formula  space group  case  lab value  theory  result
B2 NiAl  Pm-3m  on the lattice of IrAl  unstrained NiAl (Pm-3m): shear modulus = 71.5 GPa (polycrystal, 295 K); unstrained NiAl (B2, Pm-3m): Young's modulus = 206 GPa, C12 = 143 GPa (single crystal, 298 K); unstrained NiAl (Pm-3m): C11 = 199 GPa  GGA-PBEsol  density of states N(E) averaged over approximately E_F ± 0.2 eV 0.466 states/eV per atom; avg. Fermi velocity v_F 6.905 10⁵ m/s; G_H 52.23 GPa; E_Hill 131.9 GPa; second-order elastic constant C11 128.6 GPa; second-order elastic constant C12 74.87 GPa
cubic Laves phase ZrFe2  -  -  ordered moment = 2.11 μB (single crystal, for Fe, 4.2 K, polarized and unpolarized neutron diffraction)  revPBE  density of states N(E) averaged over approximately E_F ± 0.2 eV 0.709 states/eV per atom; spin polarization around the Fermi energy -9.30 %; maximum atom-resolved spin moment 1.996 Bohr magnetons
CaCr2PAs  I4mm, No. 107  -  -  DFT-LDA  density of states N(E) averaged over approximately E_F ± 0.2 eV 0.936 states/eV per atom; spin polarization around the Fermi energy 24.85 %; maximum atom-resolved spin moment 1.187 Bohr magnetons
Ta4TiN5  P-6m2, No. 187  -  -  r²SCAN  density of states N(E) averaged over approximately E_F ± 0.2 eV 0.287 states/eV per atom